DFT results

Within PBE+D3(BJ), defect chalcopyrite mercury gallium sulfide (uniaxial strain ∥ [001]: +1%) is found to have a hole mass (harmonic mean over directions) of 0.401 m_e.
VZn$_2$Al (P4/mmm) ((100)-plane biaxial strain: -3%, cell clamped out of plane) was studied in PET-MAD-S 1.6 (machine-learned potential), where its energy relative to the unstrained cell equals 23.26 meV/atom and its mean in-plane stress, positive in tension equals -9.789 GPa.
Within r2SCAN meta-GGA, NaYAsBr (R3m) ((0001) plane strained biaxially by +2%) is found to have a static permittivity of 14.8.
EuHfP$_2$ (R-3m) (P = 1.5 GPa) was studied in DFT (PBEsol), where its lattice constant a equals 3.793 Å, its lattice constant c equals 19.24 Å, its density equals 8.156 g/cm³, its mean distance to the nearest neighbour equals 2.670 Å and its mean distance from the Eu site to its 6 nearest neighbours equals 2.811 Å.
CuAg7O4 (R-3m) (-1% biaxial strain in the (10-10) plane) was studied in DFT (PBE), where its energy relative to the unstrained cell equals 0.164 meV/atom and its mean in-plane stress, positive in tension equals -0.128 GPa.
Within LDA+U, titanium orthosilicate (TiSiO$_4$) (F-43m) ((001) plane strained biaxially by -1.5%) is found to have a theoretical smallest direct gap of 4.501 eV.
Within PET-OMat-S (machine-learned potential), Rb2S3 (Cmc21) (+1% biaxial strain in the (100) plane) is found to have a volume of 32.5 Å³/atom. In the lab, unstrained Rb2S3 (Cmc21) shows a volume of 30.28 Å³/atom (diffraction).
An ultrathin sheet of ordered GaSe$_{0.5}$S$_{0.5}$ was studied in DFT (PBE) (remark: doubtful), where its ionization energy equals 5.91 eV.
Ni$_4$TiGeO$_8$ (F-43m) ((111) plane strained biaxially by +1.5%) was studied in DFT (PBEsol), where its net moment equals 0.57 μB/atom.
Within HSE06 hybrid DFT, a sheet of GeBiSbTe4 (-2% biaxial strain in its plane) (remark: doubtful) is found to have an ionization energy of 4.72 eV.
Within DFT (PBE), LiGdOS (P4/nmm) (+0.5% biaxial strain in the (001) plane) is found to have a strain normal to the (001) plane of -0.363 %.
Co$_3$Sn$_2$Te$_2$ (R-3m) was studied in SevenNet-0 (machine-learned potential), where its bulk modulus equals 117 GPa.
In$_2$Al$_2$S$_5$O (C2) (uniaxial strain ∥ [100]: -2%) was studied in DFT (PBEsol), where its volume equals 17.6 Å³/atom.
WVSe$_2$Te$_2$ (P-6m2) was studied in rev-vdW-DF2, where its volume equals 22.7 Å³/atom.
ordered Si$_{0.5}$Ge$_{2.5}$N$_4$ (Pm) (uniaxial strain ∥ [001]: +0.75%) was studied in PET-OMat-S (machine-learned potential) (remark: without LO-TO splitting), where its top optical phonon equals 907 cm-1.
Within r2SCAN meta-GGA, trimagnesium diarsenide (Mg$_3$As$_2$) (Pn-3m) is found to have a volume of 23.4 Å³/atom. Measurements on it find a volume of 22.70 Å³/atom (diffraction).